Computed values

Crystal  Space group  Case  Method  Remark  Result  observed
LiCdBN2  I-4m2  cell parameters taken from LiMgBN2  hybrid DFT (HSE06)  -  computed smallest direct gap 3.647 eV; harmonic mean of the directional hole effective masses 0.799 m₀; C11 136.3 GPa; C12 159.2 GPa; C13 155.0 GPa; C33 227.2 GPa  -
Na2InBiI6  R3  -  B3PW91  -  computed smallest direct gap 2.672 eV  -
C14H10N4O4  P-1  at 0.5 GPa  DFT (LDA)  -  computed smallest direct gap 2.309 eV  -
KSrBi  P4/nmm  -  LAK  -  computed smallest direct gap 0.836 eV  -
BaSbAsO6  P312  -  LMBJ  -  computed smallest direct gap 5.406 eV  -
RbKCdO2  I4mm  +3% (001) biaxial strain  r2SCANh  -  computed smallest direct gap 2.774 eV; median energy of optical transitions 7.090 eV  -
CS14  R-3m  +3% biaxial strain in the (0001) plane, other dimensions held  M06-2X  -  computed smallest direct gap 6.118 eV  -
HfSnS4  P-3m1  on the lattice of HfTiS4  HISS+SOC  -  computed smallest direct gap 2.510 eV  -
Cu2B2SSe3  P1  -  HSEsol  -  computed smallest direct gap 2.331 eV  -
beta-gallium sesquiselenide  Cc  -  DFT (r2SCAN)  -  computed smallest direct gap 1.598 eV  band gap = 1.98 eV (β, 300 K, electrical)
ordered Mg0.5Zn0.5O  Cm  -0.8% (001) biaxial strain  DFT (PBEsol)  -  computed smallest direct gap 1.762 eV  Mg0.5Zn0.5O (alloy, P63mc): band gap = 4.5 eV (film)
Sr2Al2O5  P4/mmm  -  DFT (LDA)  -  computed smallest direct gap 1.771 eV  -
Ba4AsI5  Immm  -  hybrid DFT (HSE06)  -  computed smallest direct gap 2.252 eV  -
P4Se2S3  C2/c  cell parameters taken from As4Se2S3  r2SCAN-L  -  computed smallest direct gap 0.963 eV  -
MgCu2SiS4  Pmn21  +0.5% biaxial strain in the (001) plane  r2SCAN0  -  computed smallest direct gap 4.049 eV  unstrained MgCu2SiS4 (Pmn21): optical gap = 3.2 eV (at an unstated temperature, by diffuse reflectance)
BaAuF5  P-1  -  hybrid DFT (HSE06)  -  computed smallest direct gap 3.545 eV  -
NaCu2VS4  P-42m  cell parameters taken from NaCu2VSe4  SCAN  -  computed smallest direct gap 1.324 eV  -
Ag6AsPSe8  Pm  -  PBE0  doubtful: the cells may differ in a second way, such as a distortion that only some of them made, so their differences needn't come from the stated change  computed smallest direct gap 1.839 eV  -
C5H4N2O3S2  P-1  at p = 4 GPa  r2SCAN+D3(BJ)  doubtful: the cell isn't fully relaxed  computed smallest direct gap 2.281 eV  -
InGaS3  Cmc21  +2.4% equibiaxial strain in (010), other strain components zero  PBEsol+D3  -  computed smallest direct gap 1.510 eV  unstrained InGaS3 (P61): band gap = 2.73 eV (imaging spectroscopic ellipsometry)
Pb7SSe5Te  R3m  +1.5% uniaxial strain along [0001]  DFT (r2SCAN)  -  computed smallest direct gap 0.714 eV  -
Sn6H16O4P2  P-1  +0.75% (100) biaxial strain  HSE06+D3  -  computed smallest direct gap 3.672 eV; harmonic mean of the directional hole effective masses 1.368 m₀; total energy per atom referenced to zero strain 0.022 meV atom⁻¹; average of the two in-plane principal stresses (tension taken as positive) 0.176 GPa  -
GeSi5  C222  +3% (001) biaxial strain  evGW0@r2SCAN  -  computed smallest direct gap 0.774 eV  -
HfZrSi2C4  P3m1  -  DFT (r2SCAN)  -  computed smallest direct gap 1.152 eV  -
C2H8N4O3  P21/c  at 2 GPa  DSH  -  computed smallest direct gap 9.371 eV  -
CuAgHgSiS4  I-4  -  HSE12s  -  computed smallest direct gap 1.783 eV  -
ordered SnSe0.5Te0.5  -  two-dimensional crystal, under an in-plane biaxial strain of -2.4%  DFT (LDA)  -  computed smallest direct gap 0.373 eV  -
C14H14N4O6  P-1  at p = 2 GPa  HSE06+D3  -  computed smallest direct gap 3.598 eV  -
hexagonal Li3Sb  P63/mmc  -  DFT (LDA)  -  computed smallest direct gap 1.921 eV  Li3Sb (Fm-3m): smallest direct gap = 3.1 eV (film, optical)
ZnN6  C2  at p = 4 GPa  hybrid DFT (HSE06)  -  computed smallest direct gap 4.205 eV; median energy of optical transitions 7.121 eV  -
Ca2H3Br  P-3m1  +1.6% strain along [0001], no Poisson relaxation  hybrid DFT (HSE06)  -  computed smallest direct gap 2.890 eV; total energy per atom referenced to zero strain 0.860 meV atom⁻¹; uniaxial normal stress (compression negative) 1.294 GPa  -
Li2CuCl3  I4/mmm  -  hybrid DFT (HSE06)  -  computed smallest direct gap 4.392 eV; harmonic mean of the directional hole effective masses 0.854 m₀  -